hexagonal Au4 Ba1 Sr1 (No. 191)
functional: SCAN
remark: doubtful: it includes the strain energy of another functional's geometry
E_form: -0.89 eV per atom

orthorhombic Pb1 V5 (No. 65)
functional: DFT (PBEsol)
volume per atom: 14.5 Å3/atom

L1₂-ordered Pt3Ag, -1.6% [001] uniaxial strain
functional: DFT (r2SCAN)
volume per atom: 15.6 Å3/atom
measured: unstrained Pt3Ag (Pm-3m): volume = 14.83 Å³/atom (diffraction)

orthorhombic Al1 As3 In3 Sb1 (No. 25)
functional: DFT (PBEsol)
θD from elastic constants: 243.9 K

monoclinic Nd2 O3 (No. 12)
functional: hybrid DFT (HSE06)
largest atomic spin magnetic moment: 2.824 μ_B
measured: Nd2 O3 (trigonal A-type, P-3m1): ordered moment = 1.87 μB (ceramic, for Nd, 0.28 K, neutron powder diffraction)

monoclinic Al3 In1 S4 Se2 (No. 8)
functional: vdW-DF3-opt1
volume per atom: 25.3 Å3/atom

triclinic Br4 Ga1 Hg1 (No. 2), at a pressure of 6 GPa
functional: PET-MAD-S 1.6+D3(BJ) (machine-learned potential)
remark: without LO-TO splitting
top zone-centre optical mode: 309 1/cm

rhombohedral Ga1 Ni1 Sr1 Zn1 (No. 160), lattice parameters set to SrAgZnGa values
functional: DFT (PBEsol)
D(E) averaged from about 0.2 eV below to about 0.2 eV above EF: 0.595 states/eV per atom
Fermi-surface average of vF: 4.655 10⁵ m/s

orthorhombic C4 Ta1 V2 W1 (No. 25)
functional: hybrid DFT (HSE06)
calculated electronic band gap: 0.00 eV

AgSn4 (Ccce)
functional: hybrid DFT (HSE06)
remark: doubtful
D(E) averaged from about 0.2 eV below to about 0.2 eV above EF: 0.401 states/eV per atom

tetragonal Ga1 V1 Zr1 (No. 129), lattice parameters set to ZrVSi values
functional: hybrid DFT (HSE06)
calculated electronic band gap: 0.00 eV

triclinic Ge1 Mg4 Sb8 Sn3 (No. 1)
functional: DFT (r2SCAN)
volume per atom: 34.0 Å3/atom

tetragonal Cu2 La1 Zn2 (No. 139), +3% (110) biaxial strain, out-of-plane dimension fixed
functional: DFT (PBEsol)
D(E) averaged from about 0.2 eV below to about 0.2 eV above EF: 0.663 states/eV per atom
strain energy per atom: 16.73 meV atom⁻¹
mean in-plane stress (negative in compression): 4.714 GPa

orthorhombic Cs2 Sb2 Sn1 (No. 72)
functional: DFT (r2SCAN)
E_form: -0.53 eV per atom

AuPO4 (I-4)
functional: r2SCANh
calculated electronic band gap: 2.88 eV

Ti2Si (P4/nmm)
functional: DFT (r2SCAN)
E_form: -0.66 eV per atom

rhombohedral Au1 Cr1 S2 (No. 166), (10-10) plane strained biaxially by +2%
functional: DFT (PBEsol)
maximum phonon frequency at Γ (simulation cell): 396.5 1/cm
largest atomic spin magnetic moment: 2.684 μ_B
strain energy per atom: 10.16 meV atom⁻¹
mean in-plane stress (negative in compression): 4.370 GPa

tetragonal Ge2 Ir1 La1 Pt1 (No. 119)
functional: DFT (r2SCAN)
c-axis resistivity scaling figure of merit (ρ0λ): 15.94 10⁻¹⁶ Ω m²

Mg5ZnTe6 (P-31m), -1% uniaxial strain along [0001]
functional: hybrid DFT (HSE06)
calculated electronic band gap: 0.45 eV

C15 NbCr2, +2.4% [110] uniaxial strain
functional: SCAN
D(E) averaged from about 0.2 eV below to about 0.2 eV above EF: 1.039 states/eV per atom

orthorhombic B4 Rh2 Ta1 (No. 71), +1.5% [001] uniaxial strain, lateral dimensions fixed
functional: DFT (PBEsol)
lowest optical phonon frequency at Γ (imaginary shown as negative): 113.9 1/cm

MgZn3Se2STe (Pm)
functional: r2SCAN+D3(BJ)
calculated electronic band gap: 1.62 eV

Sc2MnAgC (P4/mmm)
functional: DFT (r2SCAN)
magnetization M: 0.00 μB per atom

hexagonal Sc1 Te1 (No. 187)
functional: DFT (r2SCAN)
density: 5.620 g/cm^3
⟨dNN⟩: 2.964 Å
lattice parameter along the a axis: 3.926 Å
c: 3.819 Å
shortest interatomic distance involving Sc: 2.964 Å
measured: Sc1 Te1 (hexagonal, P63/mmc): density = 5.65 g/cm³ (298 K)